{"compound": "Ti2SiO6", "space_group": "P-31m", "method": "M08-SO", "theoretical minimum direct energy gap [eV]": 7.089}
{"compound": "MgZn3Se4", "space_group": "R3m", "method": "CAM-B3LYP", "theoretical minimum direct energy gap [eV]": 5.039}
{"compound": "Tl2PdHgF6", "space_group": "C2/m", "method": "DFT-HSE06", "theoretical minimum direct energy gap [eV]": 3.128}
{"compound": "MgAg2GeS4", "space_group": "P-42m", "method": "DFT-PBEsol", "theoretical minimum direct energy gap [eV]": 0.583}
{"compound": "ZrHf2S2Se4", "space_group": "P-3m1", "method": "r²SCAN+rVV10", "theoretical minimum direct energy gap [eV]": 1.403}
{"compound": "ordered WSe1.25S0.25Te0.5", "space_group": "P1", "method": "r²SCAN+D3(BJ)+SOC", "theoretical minimum direct energy gap [eV]": 1.063}
{"compound": "Ga5AlP4As2", "space_group": "P3m1", "system": "uniaxial strain ε = +2% along [11-20]", "method": "LDA (VWN)", "theoretical minimum direct energy gap [eV]": 0.582}
{"compound": "Rb2TlSbO4", "space_group": "Imm2", "method": "DFT-PBEsol", "theoretical minimum direct energy gap [eV]": 2.624}
{"compound": "ordered Sr0.5Ca0.5Te", "space_group": "P4/mmm", "method": "MS0", "theoretical minimum direct energy gap [eV]": 2.229}
{"compound": "Hf3Se3S2Te", "space_group": "P1", "method": "DFT-HSE06", "theoretical minimum direct energy gap [eV]": 1.785}
{"compound": "ordered AlP0.5As0.25Sb0.25", "space_group": "Amm2", "system": "biaxial ε∥ = +1.5%, (001) plane", "method": "HSE12", "theoretical minimum direct energy gap [eV]": 1.516}
{"compound": "Sc3AlN4", "space_group": "Pm-3m", "system": "-2.25% uniaxial strain along [001], other dimensions held", "method": "vdW-DF-C09", "theoretical minimum direct energy gap [eV]": 0.195}
{"compound": "Sc3AsS2Se4", "space_group": "Cm", "system": "uniaxial ε_[010] = +2.25%, ε⊥ = 0", "method": "rVV10", "theoretical minimum direct energy gap [eV]": 1.001}
{"compound": "ordered Sc0.2Al0.8N", "space_group": "I-4m2", "system": "uniaxial strain ε = -2.25% along [100]", "method": "DFT-HSE06", "theoretical minimum direct energy gap [eV]": 3.719, "experiment": "Sc0.2Al0.8N (alloy, P63mc): band gap 5.0 eV (film, absorption edge from spectroscopic ellipsometry)"}
{"compound": "Y3GaO6", "space_group": "Cmc21", "method": "DD-r²SCANH+SOC", "theoretical minimum direct energy gap [eV]": 6.787, "experiment": "band gap 5.49 eV (powder, UV-visible absorption)"}
{"compound": "Hf2SnS2Se4", "space_group": "P3m1", "system": "uniaxial strain ε = -1% along [11-20]", "method": "TASK", "theoretical minimum direct energy gap [eV]": 2.097}